{"compound": "ordered La3SbSe1.5S0.5", "space_group": "C2, no. 5", "method": "PBEsol", "volume [Å3/atom]": 29}
{"compound": "F6In2MoNa", "space_group": "Fm-3m, no. 225", "method": "PBEsol", "volume [Å3/atom]": 16}
{"compound": "As4Ga2SiZn", "space_group": "I-42m, no. 121", "system": "+2% (100) biaxial strain", "method": "OFR2", "volume [Å3/atom]": 22}
{"compound": "Rh3PtAl4", "space_group": "Pmmm", "method": "HSE12", "volume [Å3/atom]": 13}
{"compound": "Ge2STe", "space_group": "Cm", "method": "HSE06", "volume [Å3/atom]": 24}
{"compound": "GdAu2Si2", "space_group": "I4/mmm", "experiment": "volume 18.30 Å³/atom (diffraction)", "method": "PBEsol", "volume [Å3/atom]": 18}
{"compound": "AuPt2Zn", "space_group": "I-4m2, no. 119", "system": "-3% (001) biaxial strain", "method": "MACE-MPA-0 (machine-learned potential)", "volume [Å3/atom]": 16}
{"compound": "AuSi2SrZn", "space_group": "F222, no. 22", "method": "HSE06", "volume [Å3/atom]": 19}
{"compound": "AuGaZr", "space_group": "F-43m, no. 216", "method": "PET-OMat-S (machine-learned potential)", "volume [Å3/atom]": 21}
{"compound": "CuGa2Sc", "space_group": "R-3m, no. 166", "method": "MS-PBEl", "volume [Å3/atom]": 17}
{"compound": "CaFe2NSi2", "space_group": "I4/mmm, no. 139", "method": "r2SCAN", "volume [Å3/atom]": 14}
{"compound": "Bi2O2Se", "space_group": "I4/mmm, no. 139", "system": "uniaxially strained by +1% along [100]", "experiment": "unstrained Bi2O2Se (I4/mmm): volume 18.49 Å³/atom (diffraction)", "method": "r2SCAN+D3(BJ)", "volume [Å3/atom]": 18}
{"compound": "Ca2MnN2", "space_group": "C2/m", "method": "SOGGA", "remark": "not the ground state", "volume [Å3/atom]": 15}
{"compound": "Al2FeMn", "space_group": "Fm-3m, no. 225", "method": "r2SCAN", "volume [Å3/atom]": 13}
{"compound": "Co4IrMn", "space_group": "F-43m, no. 216", "method": "PBEsol", "volume [Å3/atom]": 12}
{"compound": "Ba2OsO6", "space_group": "P-3m1", "method": "LDA", "volume [Å3/atom]": 13}
{"compound": "Bi2HgInP2", "space_group": "Pm, no. 6", "method": "LDA", "volume [Å3/atom]": 24}
{"compound": "Al2GeS", "space_group": "I-42d, no. 122", "system": "-1.5% (110) biaxial strain", "method": "LDA", "volume [Å3/atom]": 21}
{"compound": "rutile TiO2", "space_group": "P42/mnm", "experiment": "volume 10.41 Å³/atom (diffraction)", "method": "HISS", "volume [Å3/atom]": 10}
{"compound": "CuRu2W", "space_group": "Fm-3m, no. 225", "method": "HISS", "volume [Å3/atom]": 13}
{"compound": "AgAuLaMg", "space_group": "R3m, no. 160", "method": "LDA", "volume [Å3/atom]": 22}
{"compound": "BaF5Y", "space_group": "P4/mmm, no. 123", "system": "-2.25% (001) biaxial strain", "method": "r2SCAN+D3(BJ)", "volume [Å3/atom]": 14}
{"compound": "rock-salt CTa", "experiment": "volume 11.04 Å³/atom (diffraction)", "method": "r2SCAN", "volume [Å3/atom]": 11}
{"compound": "SeZn", "system": "-2% (110) biaxial strain", "experiment": "unstrained SeZn (F-43m): volume 22.55 Å³/atom (diffraction)", "method": "r2SCAN", "volume [Å3/atom]": 22}
{"compound": "Be3Cd2S3Se2", "space_group": "Imm2, no. 44", "method": "r2SCAN+rVV10", "volume [Å3/atom]": 19}
{"compound": "ordered Rb0.5Na0.5AgTe", "space_group": "P-3m1, no. 164", "method": "HSE06", "volume [Å3/atom]": 30}
{"compound": "BeZn3S4", "space_group": "P-43m", "method": "r2SCAN", "volume [Å3/atom]": 18}
{"compound": "orthorhombic PdSi", "system": "-2% (001) biaxial strain", "experiment": "unstrained PdSi (Pnma): volume 14.51 Å³/atom (diffraction)", "method": "r2SCAN", "volume [Å3/atom]": 14}
{"compound": "GeSi5", "space_group": "P3m1, no. 156", "method": "PET-OMAD-S (machine-learned potential)", "volume [Å3/atom]": 20}
{"compound": "CuPt", "space_group": "P4/mmm, no. 123", "method": "r2SCAN", "volume [Å3/atom]": 13}
{"compound": "BaN2Sn", "space_group": "I-42d, no. 122", "method": "PBEsol", "volume [Å3/atom]": 18}
{"compound": "AgAlTe2", "space_group": "I-42d, no. 122", "experiment": "volume 29.31 Å³/atom (diffraction)", "method": "PET-MAD-S 1.6 (machine-learned potential)", "volume [Å3/atom]": 31}